Hf2ZrTi2N5 (C2/m) by DFT (r2SCAN) → lattice constant a 9.914 Å, lattice constant b 4.442 Å, lattice constant c 7.006 Å
orthorhombic ordered Mg<sub>0.5</sub>Zn<sub>0.5</sub>O (Cmmm), (010) surface plane, slab thickness = 7.7 Å by DFT (LDA) → calculated band gap 0.00 eV [experiment: Mg0.5Zn0.5O (alloy, P63mc): band gap 4.5 eV (film)]
wurtzite cadmium(II) oxide, (11-20) surface plane, slab thickness = 7.3 Å by DFT (PBEsol) → mean distance to the nearest neighbour 2.136 Å, distance between the film's outermost nuclei 5.557 Å, shortest distance between two atoms 2.107 Å
orthorhombic Nb<sub>2</sub>RhGa (Pmmm), (110) surface plane, slab thickness = 4.6 Å by DFT (PBEsol) → density of states within about 0.2 eV of the Fermi level 1.147 states/eV per atom